{"compound": "lanthanum oxychloride", "space_group": "P4/nmm, No. 129", "system": "at 1.5 gigapascals", "method": "DFT-PBEsol", "remark": "doubtful", "hole mass (harmonic mean over directions) [m_e]": 1.469}
{"compound": "BaBe2N2", "space_group": "I4/mcm", "method": "DFT-PBEsol", "lowest optical phonon at the zone centre (negative if imaginary) [cm⁻¹]": 85.00, "mean lattice thermal conductivity at 300 K [W/(m K)]": 11.68, "lattice thermal conductivity across the c axis at 300 K [W/(m K)]": 15.15, "lattice thermal conductivity along the c axis at 300 K [W/(m K)]": 4.721, "mean lattice thermal conductivity at 300 K with a single isotope of each element [W/(m K)]": 11.73}
{"compound": "scheelite-type barium molybdate", "measured": "volume 16.67 Å³/atom (298 K, diffraction)", "method": "DFT (LDA)", "volume [Å³ per atom]": 15.7}
{"compound": "KCdP", "space_group": "P4/nmm, No. 129", "method": "DFT-PBEsol", "remark": "doubtful", "mean electronic relative permittivity": 9.350, "long-wavelength refractive index (mean over directions)": 3.058}
{"compound": "TaWC", "space_group": "P3m1, No. 156", "method": "PET-MAD-S 1.6 (machine-learned potential)", "volume [Å³ per atom]": 13.1}
{"compound": "ordered In0.5Ga0.5P", "space_group": "P3m1, No. 156", "measured": "In0.5Ga0.5P (alloy, F-43m): band gap 1.9 eV (295 K)", "method": "HSE06@PBE", "calculated smallest direct gap [eV]": 1.411}
{"compound": "Sn2SbAs", "space_group": "P4/mmm", "method": "AM05", "remark": "doubtful: it includes the strain energy of another functional's geometry", "energy of mixing from SnAs and SnSb in the Fm-3m structure [meV/atom]": 37.36}
{"compound": "half-Heusler ScPdSb", "system": "at 1.5 gigapascals", "method": "optB88-vdW", "volume [Å³ per atom]": 21.5}
{"compound": "GaAl2N3", "space_group": "I4/mmm", "method": "DFT-PBEsol", "hole mass (harmonic mean over directions) [m_e]": 0.731}
{"compound": "ZrGa2Al", "space_group": "Fm-3m, No. 225", "method": "DFT-PBEsol", "lowest optical phonon at the zone centre (negative if imaginary) [cm⁻¹]": 114.5}
{"compound": "hcp scandium", "method": "DFT-r2SCAN", "resistivity times mean free path, ρλ (in the basal plane) [10⁻¹⁶ Ω m²]": 15.03, "resistivity times mean free path, ρλ (along c) [10⁻¹⁶ Ω m²]": 5.087}
{"compound": "Ti2CAs", "space_group": "R-3m, No. 166", "method": "MACE-MPA-0 (machine-learned potential)", "bulk modulus [GPa]": 166}